Formula & Symmetry & Case & experimental value & Method & Remark & Result \\
\hline
Na4ICl3 & Pm-3m & - & - & PBEsol & - & crystallographic density D$_{x}$ 2.667 g/cc; mean NN distance 2.936 Å; a-axis length 5.872 Å; average distance d$_{avg}$ from Cl to the 6 nearest atoms 2.936 Å; average distance d$_{avg}$ from I to the 6 nearest atoms 2.936 Å \\
hcp Mg & P63/mmc & - & density 1.7 g/cm³ (hcp, 293 K), a = 3.209, c = 5.211 Å (hcp, powder, 300 K, X-ray diffraction) & PBEsol & - & crystallographic density D$_{x}$ 1.793 g/cc; mean NN distance 3.147 Å; a-axis length 3.193 Å; c 5.100 Å; average distance from the Mg site to its 12 nearest neighbors 3.170 Å \\
L12 YPt$_{3}$ & - & - & a = 4.075 Å (ordered Cu3Au type) & PBEsol & - & crystallographic density D$_{x}$ 16.68 g/cc; mean NN distance 2.874 Å; a-axis length 4.064 Å; average distance from the Pt site to its 12 nearest neighbors 2.874 Å \\
InVNAs & R3m & - & - & r2SCAN & doubtful & crystallographic density D$_{x}$ 6.131 g/cc; mean NN distance 2.177 Å; a-axis length 3.037 Å; c 25.90 Å; average distance from the V site to its 3 nearest neighbors 1.882 Å \\
SrCAs$_{2}$ & R$\bar{3}$m & - & - & r2SCAN & - & crystallographic density D$_{x}$ 3.041 g/cc; mean NN distance 2.118 Å; a-axis length 5.050 Å; c 18.50 Å; mean first-shell distance at the As site 1.755 Å \\
ScInN2 & P4/nmm & 2 + 2 superlattice & - & PBEsol & - & crystallographic density D$_{x}$ 6.567 g/cc; mean NN distance 2.227 Å; a-axis length 3.225 Å; c 9.130 Å; average distance d$_{avg}$ from Sc to the 6 nearest atoms 2.263 Å; average distance d$_{avg}$ from In to the 6 nearest atoms 2.299 Å \\
B$_{2}$PN & P$\bar{4}$m2 & - & - & PBEsol & - & crystallographic density D$_{x}$ 3.212 g/cc; mean NN distance 1.728 Å; average distance d$_{avg}$ from P to the 4 nearest atoms 1.888 Å; average distance d$_{avg}$ from N to the 4 nearest atoms 1.675 Å \\
BeZrSi & P63/mmc & - & density 4.95 g/cm³ (filled NiAs type, X-ray diffraction), a = 3.71, c = 7.19 Å (filled NiAs type, X-ray diffraction) & PBEsol & - & crystallographic density D$_{x}$ 4.983 g/cc; mean NN distance 2.362 Å; a-axis length 3.718 Å; c 7.143 Å; average distance from the Zr site to its 12 nearest neighbors 2.792 Å \\
Ag$_{2}$CuRu & P3m1 & - & - & PBEsol & - & crystallographic density D$_{x}$ 10.88 g/cc; mean NN distance 2.646 Å; a-axis length 2.721 Å; c 9.060 Å; average distance from the Ru site to its 12 nearest neighbors 2.714 Å \\
AgI & F-43m & - & density 5.68 g/cm³ (miersite, zincblende), a = 6.48 Å (zinc blende (γ)) & r2SCAN & - & crystallographic density D$_{x}$ 5.499 g/cc; mean NN distance 2.845 Å; a-axis length 6.570 Å; average distance from the Ag site to its 4 nearest neighbors 2.845 Å \\
MoW$_{2}$ & I4/mmm & - & - & PBEsol & - & crystallographic density D$_{x}$ 16.49 g/cc; mean NN distance 2.723 Å; a-axis length 3.145 Å; c 9.438 Å; average distance from the Mo site to its 8 nearest neighbors 2.723 Å \\
zinc-blende BeTe & - & ε$_{biax}$ = +0.8% in the (001) plane & unstrained BeTe (zincblende, F-43m): density 5.09 g/cm³ (calculated density) & PBEsol & - & crystallographic density D$_{x}$ 5.098 g/cc; mean NN distance 2.436 Å; minimum first-shell coordination distance d$_{min}$ of Te 2.436 Å; maximum distance from Te to its first-shell neighbors 2.436 Å; out-of-plane strain ε$_{⊥}$ for the (001) orientation -0.647 % \\
antifluorite Rb$_{2}$Se & Fm$\bar{3}$m & ε$_{biax}$ = -1.5% in the (001) plane & unstrained Rb2Se (Fm-3m): density 3.22 g/cm³ & r2SCAN & - & crystallographic density D$_{x}$ 3.237 g/cc; mean NN distance 3.466 Å; minimum first-shell coordination distance d$_{min}$ of Rb 3.466 Å; maximum distance from Rb to its first-shell neighbors 3.466 Å; out-of-plane strain ε$_{⊥}$ for the (001) orientation 1.213 % \\
ordered Mg$_{0.75}$Cd$_{0.25}$O & Pm$\bar{3}$m & - & - & PBEsol & - & crystallographic density D$_{x}$ 4.875 g/cc; mean NN distance 2.198 Å; a-axis length 4.396 Å; average distance d$_{avg}$ from Cd to the 6 nearest atoms 2.198 Å; average distance d$_{avg}$ from Mg to the 6 nearest atoms 2.198 Å \\
ordered Sn$_{0.875}$Si$_{0.125}$ & P$\bar{4}$3m & - & - & PBEsol & - & crystallographic density D$_{x}$ 5.441 g/cc; mean NN distance 2.710 Å; a-axis length 6.400 Å; average distance d$_{avg}$ from Sn to the 4 nearest atoms 2.791 Å; average distance d$_{avg}$ from Si to the 4 nearest atoms 2.648 Å \\
ordered InP$_{0.5}$Sb$_{0.5}$ & R3m & - & - & PBEsol & - & crystallographic density D$_{x}$ 5.319 g/cc; mean NN distance 2.619 Å; a-axis length 4.378 Å; c 21.57 Å; average distance from the Sb site to its 4 nearest neighbors 2.769 Å \\
HfMoSi & P3m1 & - & - & PBEsol & - & crystallographic density D$_{x}$ 9.673 g/cc; mean NN distance 2.528 Å; a-axis length 3.287 Å; c 5.551 Å; average distance from the Si site to its 6 nearest neighbors 2.567 Å \\
CsAu & Pm$\bar{3}$m & - & density 7.065 g/cm³ (CsCl type), a = 4.262 Å (diffraction) & PBEsol & - & crystallographic density D$_{x}$ 7.664 g/cc; mean NN distance 3.594 Å; a-axis length 4.150 Å; average distance from the Au site to its 8 nearest neighbors 3.594 Å \\
NaCl-type SrS & - & - & density 3.7 g/cm³ (cubic, 288 K), a = 6.02 Å & PBEsol & - & crystallographic density D$_{x}$ 3.740 g/cc; mean NN distance 2.984 Å; a-axis length 5.968 Å; average distance from the Sr site to its 6 nearest neighbors 2.984 Å \\
rock-salt CaSe & Fm-3m & -1% biaxial strain in the (001) plane & unstrained CaSe (cubic, Fm-3m): density 3.8 g/cm³ (298 K) & PBEsol & - & crystallographic density D$_{x}$ 3.981 g/cc; mean NN distance 2.904 Å; minimum first-shell coordination distance d$_{min}$ of Se 2.904 Å; maximum distance from Se to its first-shell neighbors 2.943 Å; out-of-plane strain ε$_{⊥}$ for the (001) orientation 0.323 % \\
AgSb & P3m1 & - & - & PBEsol & - & crystallographic density D$_{x}$ 8.749 g/cc; mean NN distance 2.891 Å; a-axis length 3.174 Å; c 9.992 Å; average distance from the Sb site to its 12 nearest neighbors 3.248 Å \\
cubic antiperovskite Sr$_{3}$PbO & - & - & a = 5.15 Å (antiperovskite) & PBEsol & - & crystallographic density D$_{x}$ 6.002 g/cc; mean NN distance 2.774 Å; a-axis length 5.123 Å; average distance from the Sr site to its 2 nearest neighbors 2.562 Å \\
Ba$_{2}$AsCl & R$\bar{3}$m & - & - & PBEsol & - & crystallographic density D$_{x}$ 4.556 g/cc; mean NN distance 3.238 Å; a-axis length 4.674 Å; c 22.26 Å; average distance from the As site to its 6 nearest neighbors 3.200 Å \\
NaAsCO & R3m & - & - & r2SCAN & - & crystallographic density D$_{x}$ 1.801 g/cc; mean NN distance 1.762 Å; a-axis length 5.043 Å; mean first-shell distance at the As site 1.756 Å \\